Calculated properties

Crystal  Space group  experiment  Theory  Result
CsCl-type potassium chloride  -  KCl (Fm-3m): volume = 30.94 Å³/atom (diffraction)  r2SCAN  V/N 26.7 Å³/atom
Nb2TiVO8  Cm  -  r2SCAN  net magnetic moment μ 0.19 μB per atom
N3Ta2Zr  C2/m  -  PBE  shortest bond length from Ta to its first coordination sphere 2.165 Å; maximum first-shell Ta–neighbour separation r_max 2.252 Å
AlB3As4  Imm2  -  PBE+D4  theoretical direct band gap 0.720 eV